Q: What does SevenNet-0+D3(BJ) (machine-learned potential) give for Ag$_{2}$CsI$_{3}$ in Immm?
A: The shear modulus (Hill average) is 6.00 GPa, the Young's modulus (Hill average) is 16.43 GPa, the Poisson's ratio (Hill average) is 0.370, the longitudinal speed of sound in a polycrystal is 2.306 km/s, the transverse speed of sound in a polycrystal is 1.047 km/s and the elastic Debye temperature is 105.5 K.

Q: What does HSE06 give for Ir2ZnGa in I4/mmm?
A: The theoretical band gap is 0.00 eV.

Task: estimate the WC result for AlTi$_{3}$C in Pm$\bar{3}$m (+2.4% biaxial strain in the (001) plane) (remark: without LO-TO splitting).
Answer: highest zone-center phonon 729 cm-1

Q: What does r2SCAN give for Sn$_{3}$Pt$_{3}$ScLu$_{2}$Li$_{3}$ in Imm2 (on the lattice of Li3Lu2ScPt3Ge3)?
A: The lowest optical phonon at the zone centre (negative if imaginary) is 76.35 cm⁻¹.

Task: estimate the PBEsol result for Ca4Nb2O9 in P63/m.
Answer: lowest optical phonon at the zone centre (negative if imaginary) -78.76 cm⁻¹, mean electronic relative permittivity 3.931, long-wavelength refractive index (mean over directions) 1.983 and birefringence (extraordinary less ordinary index) -0.145

Q: What does r2SCAN+rVV10+SOC give for ordered TlI$_{0.5}$Cl$_{0.5}$ in Pm?
A: The volume is 34.1 Å³/atom.

Q: What does PBEsol give for η-Ti$_{3}$N$_{2}$?
A: The volume is 10.9 Å³/atom.

Q: What does PBEsol give for AlCu$_{2}$BSe$_{4}$ in I$\bar{4}$?
A: The volume is 18.9 Å³/atom.

Q: What does LDA give for AlB$_{3}$P$_{2}$Sb$_{2}$ in Cmm2 (remark: without LO-TO splitting)?
A: The highest zone-center phonon is 634 cm-1.

Task: estimate the PBEsol+DMFT result for Ag$_{4}$PtPd$_{4}$ in I4/mmm (+2% uniaxial strain along [001]).
Answer: largest lasting moment of a d shell in the paramagnet 0.037 μB, largest instantaneous moment of a d shell 0.643 μB and mass enhancement of the quasiparticles 1.045

Task: estimate the PBEsol result for B20 CoGe (remark: without LO-TO splitting).
Answer: highest zone-center phonon 298 cm-1

Q: What does PBEsol give for Ir$_{5}$Ta$_{3}$ in Amm2?
A: The density of states within about 0.2 eV of the Fermi level is 0.557 states/eV per atom.

Q: What does MS0 give for GaAlPSb in Pmm2 (+3% biaxial strain in the (010) plane, other dimensions held)?
A: The energy relative to the unstrained cell is 25.55 meV/atom and the mean in-plane stress, positive in tension is 4.397 GPa.

Q: What does HSEsol give for VMoIrRh in Pmmm?
A: The theoretical band gap is 0.00 eV.

Task: estimate the r2SCAN result for ilmenite CdSnO3 in R-3 (+0.75% uniaxial strain along [11-20]).
Answer: volume 13.0 Å³/atom

Task: estimate the PET-OMAD-S (machine-learned potential) result for TaSnZrSe$_{4}$Te$_{2}$ in Cm.
Answer: bulk modulus 23 GPa

Q: What does LDA give for AlIn$_{2}$NSb$_{2}$ in P3m1?
A: The volume is 24.9 Å³/atom.

Task: estimate the PBEsol result for CdSc3C in Pm-3m.
Answer: density of states within about 0.2 eV of the Fermi level 1.371 states/eV per atom, shear modulus (Hill average) 50.46 GPa, Young's modulus (Hill average) 129.5 GPa, elastic constant C11 143.4 GPa, elastic constant C12 77.64 GPa and elastic constant C44 67.23 GPa

Task: estimate the PBEsol result for GaLiSe$_{2}$ in P3m1.
Answer: shear modulus (Hill average) 13.35 GPa, Young's modulus (Hill average) 35.54 GPa, elastic constant C11 66.52 GPa, elastic constant C12 33.78 GPa, elastic constant C13 18.59 GPa and elastic constant C33 49.45 GPa

Q: What does MACE-MPA-0 (machine-learned potential) give for ordered HgS$_{0.75}$Te$_{0.125}$Se$_{0.125}$ in Pm?
A: The lowest optical phonon at the zone centre (negative if imaginary) is 19.89 cm⁻¹.

Q: What does HSE06+D3(BJ) give for Sn$_{2}$HfS$_{5}$Se in Cm (-4.5% uniaxial strain along [001], other dimensions held)?
A: The theoretical smallest direct gap is 1.770 eV.

Q: What does PET-MAD-S 1.6 (machine-learned potential) give for cubic InN?
A: The mean lattice thermal conductivity at 300 K is 111.2 W/(m K) and the mean lattice thermal conductivity at 300 K with a single isotope of each element is 112.5 W/(m K).
Experimentally, InN (P63mc) has a thermal conductivity of 120 W/(m K) (295 K).

Q: What does MACE-MPA-0+D3(BJ) (machine-learned potential) give for AlRhF6 in R-3 (-1.5% uniaxial strain along [1-100])?
A: The energy relative to the unstrained cell is 0.481 meV/atom and the uniaxial stress, positive in tension is -0.905 GPa.

Task: estimate the r2SCAN result for HgRh$_{2}$Nb in I4/mmm (+1% biaxial strain in the (001) plane).
Answer: lattice constant a 4.187 Å, lattice constant c 7.325 Å, density 12.91 g/cm³, mean distance to the nearest neighbour 2.782 Å, shortest distance from Nb to its first shell of neighbours 2.782 Å and longest distance from Nb to its first shell of neighbours 2.961 Å

Q: What does revTPSS give for PdMoTi$_{2}$ in P4/mmm?
A: The density of states within about 0.2 eV of the Fermi level is 0.700 states/eV per atom and the mean Fermi velocity is 3.284 10⁵ m/s.

Q: What does LDA give for ZnAs$_{2}$ in P$\bar{3}$m1?
A: The volume is 18.0 Å³/atom.
As measured, ZnAs2 (P21/c) has a volume of 23.29 Å³/atom (diffraction).

Task: estimate the PBEsol result for Cs$_{2}$GeCl$_{5}$Br in I4mm (+1.6% uniaxial strain along [110]).
Answer: energy relative to the unstrained cell 0.304 meV/atom and uniaxial stress, positive in tension 0.202 GPa

Task: estimate the optPBE-vdW result for GaPd$_{2}$Mn in Fm$\bar{3}$m.
Answer: volume 15.0 Å³/atom

Task: estimate the HSE06+D3(BJ) result for TaCsOBrCl$_{3}$ in P1.
Answer: theoretical band gap 3.77 eV

Q: What does PBEsol give for Sr4Sn4As3P in Cm?
A: The density is 5.372 g/cm³, the mean distance to the nearest neighbour is 2.879 Å, the lattice constant a is 8.512 Å, the lattice constant b is 8.296 Å, the lattice constant c is 9.699 Å and the β of the conventional cell is 102.7 °.

Task: estimate the PBEsol+D3(BJ) result for ordered Cs$_{1.5}$Rb$_{0.5}$Se in P$\bar{4}$m2 (remark: doubtful: it includes the strain energy of another functional's geometry).
Answer: formation energy -1.10 eV/atom

Task: estimate the r2SCAN result for TaRuCoCu in F-43m.
Answer: density 12.62 g/cm³, mean distance to the nearest neighbour 2.585 Å, lattice constant a 5.971 Å and mean distance from the Cu site to its 8 nearest neighbours 2.585 Å